rMS-RPBEl run on AlCu2Ti (P4/mmm) finished: V/N = 13.7 Å³ per atom [measured: AlCu2Ti (Fm-3m): volume = 13.66 Å³/atom (diffraction)]
r2SCAN run on B2Al3N4P (I-4m2) finished: V/N = 9.8 Å³ per atom
GAM run on GaCoU (P-62m) (remark: doubtful) finished: V/N = 17.5 Å³ per atom
r2SCAN run on InIr2Y (P6_3/mmc), uniaxial [1-100] strain of +3% finished: V/N = 19.9 Å³ per atom
PET-OMat-S (machine-learned potential) run on RhSrBa2Se6 (Fm-3m) finished: V/N = 30.4 Å³ per atom
PBEsol run on CoNb2 (P-3m1), (0001) in-plane biaxial strain of -1% finished: V/N = 14.9 Å³ per atom
LAK run on Cu2Ru (P-3m1) finished: V/N = 13.1 Å³ per atom
WC run on Fe3ScB2 (P6/mmm) finished: V/N = 10.3 Å³ per atom
PBEsol run on PbCaBa (P4/nmm) finished: V/N = 38.2 Å³ per atom
rev-vdW-DF2 run on CoSbS3 (C2/m) finished: V/N = 19.8 Å³ per atom
GFN1-xTB (tight binding) run on V3N (P6_322) finished: V/N = 11.6 Å³ per atom
optB88-vdW run on anatase TiO2 finished: V/N = 11.6 Å³ per atom [measured: volume = 11.17 Å³/atom (diffraction)]
MEAM (force field) run on ZrCu (Cm) finished: V/N = 17.3 Å³ per atom
r²SCAN+D3(BJ) run on MoWTa2Se8 (P-6m2), uniaxial [11-20] strain of +0.8% finished: V/N = 21.4 Å³ per atom
PBEsol run on AlNi5 (Pmmn) finished: V/N = 10.7 Å³ per atom
r2SCAN run on 9R-ZnS finished: V/N = 19.6 Å³ per atom [measured: ZnS (10-layer polytype, P63mc): volume = 19.76 Å³/atom (diffraction)]
r2SCAN run on Ta5AgIn4 (P4/mmm), at 16 GPa finished: V/N = 17.4 Å³ per atom
PBEsol run on BaSnBi2 (Cmcm), +1% biaxial strain in the (100) plane finished: V/N = 33.8 Å³ per atom
r²SCAN+D3(BJ) run on SiSe2 (P-3m1) finished: V/N = 21.5 Å³ per atom [measured: SiSe2 (Ibam): volume = 28.25 Å³/atom (diffraction)]
r2SCAN run on Al3In2AsP4 (R3m) finished: V/N = 23.0 Å³ per atom
r2SCAN run on B6As5Sb (Pm), (100) in-plane biaxial strain of -3% finished: V/N = 13.7 Å³ per atom
SOGGA11 run on hexagonal Gd2O3 (P-3m1), (10-10) in-plane biaxial strain of +0.5% finished: V/N = 14.4 Å³ per atom [measured: unstrained Gd2O3 (Ia-3): volume = 15.70 Å³/atom (diffraction)]
PBEsol run on Hg3PbSSe3 (P3m1), (0001) in-plane biaxial strain of -3% finished: V/N = 29.1 Å³ per atom
PET-OMat-S (machine-learned potential) run on AgGdS2 (I4_1md) finished: V/N = 22.8 Å³ per atom [measured: AgGdS2 (P21): volume = 22.65 Å³/atom (diffraction)]